Computed values

At the HISS level, a (110)-oriented Fr2RbLuF6 surface (Fm-3m) (13.6 Å film) shows a computed band gap of 7.8 eV. At the PBEsol+U+SOC level, Mn incorporated on the Si sublattice in Si2CN4 (Aea2) (12.5% Mn) shows a total spin magnetic moment of the cell of 2.999 μB, a largest local spin magnetic moment μ_spin of 3.104 μB and a magnitude of the largest atomic orbital magnetic moment of 0.034 μB. At the DFT-HSE06 level, Ru incorporated on the Al sublattice in delafossite CuAlO2 (R-3m) (1 in 7) shows a computed widest gap in the density of states around E_F of 2.154 eV, a computed occupied-unoccupied gap of 2.154 eV, a total spin magnetic moment of the cell of 1 μB and a largest local spin magnetic moment μ_spin of 0.732 μB. At the DFT-PBEsol level, ScAl2N3 (Cm) shows a length of lattice vector a of 11.62 Å, a lattice parameter b of 3.241 Å, a unit cell dimension c of 7.606 Å, a D_calc of 3.351 g cm⁻³, a ⟨d_NN⟩ of 1.917 Å and a lattice angle β of the conventional cell of 102.8 °. Measurements on undoped LaCuOTe (P4/nmm) find a band gap of 2.31 eV (293 K, optical absorption edge). At the GW (G0W0@PBEsol) level, a neutral O-site vacancy in LaCuOTe (P4/nmm) (32-atom cell) shows a computed widest gap in the density of states around E_F of 1.545 eV and a computed occupied-unoccupied gap of 1.545 eV. According to MS1, a neutral N vacancy (next to 4 In) in In4Al2N5As (Cm) (36-atom cell, from the pure elements) (remark: doubtful: it includes the strain energy of another functional's geometry) has an energy of formation of 1.2 eV. According to TASK, a (11-20)-oriented Mg2Pb3S3Se2 surface (R3m) (4.0 Å film) has a computed smallest direct gap of 3.612 eV. At the DFT-HSE06 level, the (110) surface of Mg2SeTe (P4/mmm) (14.3 Å film) shows an electron affinity of 3.8 eV. According to r²SCAN+SOC, a (11-20)-oriented Cs2TcF6 surface (P-3m1) (12.4 Å film) has an E_vac − E_F of 4.2 eV. According to HSE06+SOC, Ni substituting for Rh in a sheet of RhSbS3 (1 in 8) (remark: doubtful) has a total spin magnetic moment of the cell of 2.995 μB. At the DFT-HSE06 level, a (010)-oriented Ni2Cu surface (C2/c) (8.6 Å film) (remark: doubtful: the cells may be in different spin or electronic states, so their differences needn't come from the stated change) shows a D(E) averaged from about 0.2 eV below to about 0.2 eV above E_F of 0.226 states/eV per atom, a spin polarization near E_F of -8.25 % and a largest local spin magnetic moment μ_spin of 0.990 μB. According to DFT-PBEsol, a (110)-oriented InSn2Sb surface (I-42d) (7.0 Å film) (remark: doubtful: the k-mesh, or the interpolation on it, may be too coarse) has an E_vac − E_F of 4.3 eV. According to DFT-r2SCAN, the (110) surface of HfMnAu4 (P4/mmm) (9.8 Å film) has a computed band gap of 0.0 eV. According to DFT-PBEsol, Ga substituting for Si (site 1 of 4) in TiSi2C3 (Cm) (1 in 16) has a total spin magnetic moment of the cell of 1 μB and a largest local spin magnetic moment μ_spin of 0.218 μB. At the DFT-r2SCAN level, a neutral Cr-site vacancy in Mo2CrIr5 (Amm2) (32-atom cell, from the pure elements) shows an energy of formation of 2.2 eV. According to PET-MAD-S 1.6 (machine-learned potential), ScHfZrZn3 (I4/mmm) has a formation energy of -0.3 eV/atom.